Simulation summary

HSE06 hybrid DFT gives rhombohedral TiBi2MgO6 in R-3, No. 148 ((0001) plane strained biaxially by +0.5%) a calculated energy band gap of 3.69 eV.
DFT (PBE) gives a freestanding sheet of GaInTe2 a conduction-band effective mass of 0.13 mₑ.
DFT (PBEsol) predicts that a freestanding sheet of Mg2Br3Cl has an ionization potential of 6.65 eV.
PET-OMat-S (machine-learned potential) predicts that wurtzite cadmium selenide in P63mc, No. 186 has a VRH shear modulus G of 15.83 GPa, a VRH Young's modulus of 42.53 GPa, an elastic stiffness c11 of 67.70 GPa, an elastic stiffness c12 of 37.61 GPa, an elastic stiffness c13 of 30.32 GPa and an elastic stiffness c33 of 74.53 GPa. Experimentally, CdSe (P63mc) has a shear modulus of 15.3 GPa, a Young's modulus of 42.17 GPa (polycrystal, 295 K, from pulse-echo speeds of sound), a C11 of 74.9 GPa (wurtzite, single crystal, 298 K, adiabatic), a C12 of 45.2 GPa (hexagonal, point group 6mm, single crystal), a C13 of 39.3 GPa (at room temperature, on a single crystal) and a C33 of 83.55 GPa (hexagonal, single crystal, 298 K).
DFT (PBE) gives orthorhombic ZnGeN2 in Pna21 (+1% biaxial strain in the (001) plane) a conduction-band effective mass of 0.16 mₑ.
DFT (PBEsol) gives cristobalite-type BAsO4 in I-4 a static dielectric constant κ of 5.8.
DFT-LDA predicts that monoclinic Zn3Pt3Ge2 in Pm, No. 6 ((001) plane strained biaxially by -2.4%) has a calculated energy band gap of 0.00 eV.
SCAN gives orthorhombic AlGaFe4B4 in Cmmm, No. 65 (ferromagnetically ordered) a DOS near EF (about ±0.2 eV) of 0.165 states/eV per atom, a degree of spin polarisation around EF of 39.28 % and a largest local magnetic moment (spin contribution) of 1.603 μB.
DFT (PBEsol) gives hexagonal Ag2Ba2CTe in P-6m2, No. 187 (constrained to the Ba2Ag2CSe lattice) a mean nearest-neighbour distance of 2.710 Å and a mean Te-site bond distance (CN = 3) of 2.514 Å.
HSE06@PBE predicts that Na3LiNb4O12 in C2 (+1.5% biaxial strain in the (001) plane) has a calculated smallest direct gap of 5.786 eV.
SevenNet-l3i5 (machine-learned potential) gives hexagonal zinc silicon nitride in P-6m2, No. 187 (remark: doubtful: it includes the strain energy of another functional's geometry) a formation energy of 0.39 eV per atom.
GFN1-xTB (tight binding) gives rhombohedral GeSi7 in R3m, No. 160 ((0001) plane strained biaxially by -2.25%) (remark: doubtful: the gap is so narrow that the bands may be inverted) a hole effective mass (harmonic mean over directions) of 0.294 mₑ.
r2SCAN meta-GGA gives orthorhombic Ga2Ni3Ti3B in Amm2, No. 38 a DOS near EF (about ±0.2 eV) of 0.710 states/eV per atom.
PET-MAD-S 1.6+D3(BJ) (machine-learned potential) predicts that tetragonal CdTeMoO6 in P-421m, No. 113 ((001) plane strained biaxially by -1%) has a volume of 13.7 A^3/atom. In the lab, unstrained CdTeMoO6 (P-421m) shows a volume of 14.07 Å³/atom (293 K, diffraction).
DFT (PBE) gives Ga3AlN4 in Cm (Cm order with 29% unlike pairs) a volume of 11.5 A^3/atom.
PET-OMAD-S (machine-learned potential) predicts that PtNi3Si4 in Cmc21 (+0.8% uniaxial strain along [010]) has a strain energy Es of 0.339 meV/atom and a uniaxial stress σ (positive in tension) of 1.097 GPa.
HSE06@PBE predicts that trigonal Ga6TeS2Se3 in P321, No. 150 (under biaxial strain of -3.6% in the (0001) plane, other dimensions fixed) has a calculated smallest direct gap of 2.131 eV.
vdW-DF-C09 gives orthorhombic NiCo2Cu in Pmm2, No. 25 a formation energy of 0.10 eV per atom.
MACE-MPA-0 (machine-learned potential) predicts that In2AlAs3 in I-4m2 has an elastic stiffness c44 of 35.94 GPa, a Poisson's ratio (Voigt–Reuss–Hill average) of 0.320, an empirical Vickers hardness estimate of 3.619 GPa, an aggregate compressional wave velocity VP of 4.317 km s⁻¹, a speed of sound (shear waves, polycrystal) of 2.220 km s⁻¹ and a ΘD (elastic) of 245.5 K.
GFN1-xTB (tight binding) predicts that Ti8C5 in R-3m (-2.25% biaxial strain in the (0001) plane, other dimensions held) has a strain energy Es of 18.94 meV/atom and an average of the two in-plane principal stresses (tension taken as positive) of -12.61 GPa.
DFT (PBEsol) gives cubic cesium hexafluorosilicate in Fm-3m, No. 225 (at 2.5 gigapascals) a cell parameter a of 8.556 Å, a ρ of 4.325 g/cm³, a mean nearest-neighbour distance of 2.013 Å, a minimum distance from Cs to its nearest neighbors of 3.055 Å, a maximum distance from Cs to its first-shell neighbors of 3.055 Å and a dilatation ΔV/V of -9.155 %. Measurements on Cs2SiF6 (Fm-3m) at ambient pressure find a = 8.895 Å (powder, Debye-Scherrer X-ray diffraction).
RPBE gives MgMnF4 in Cmmm (+2% uniaxial strain along [010]) a calculated energy band gap of 2.85 eV.
RPBE gives L12 GaPt3 a DOS near EF (about ±0.2 eV) of 0.662 states/eV per atom.
PET-OMat-S (machine-learned potential) gives B2Te5 in I4/m a K0 of 27 GPa.
WC gives trigonal Zr2HfN3 in P-3m1, No. 164 (ε = +2.4% along [11-20], all other strain components zero) a DOS near EF (about ±0.4 eV) of 0.328 states/eV per atom.
DFT (PBE) gives TiNbCo4 in F-43m a total magnetic moment per atom of 0.25 μB per atom.
revTPSS predicts that polar orthorhombic zirconia (uniaxially strained by +1.5% along [010]) has a calculated energy band gap of 3.88 eV. As measured, unstrained ZrO2 (phase not stated) has a band gap of 5.8 eV (indirect).
PBE+U gives monoclinic Ni2FeNa4O6 in C2/m, No. 12 a volume of 13.6 A^3/atom.
DFT (PBEsol) gives trigonal InTaScC in P3m1, No. 156 (P3m1 ordering, 17% unlike pairs) a formation energy of -0.57 eV per atom.
PBE+D3(BJ) gives monoclinic titanium tetrachloride in P2/c, No. 13 (constrained to the HfCl4 lattice) a static dielectric constant κ of 6.8.
HSE06@PBE predicts that Rb6GaAlO6 in Cm (-3.6% biaxial strain in the (001) plane) has a calculated energy band gap of 4.14 eV.
r2SCAN meta-GGA gives cubic NiVSi in F-43m, No. 216 a total magnetic moment per atom of 0.33 μB per atom.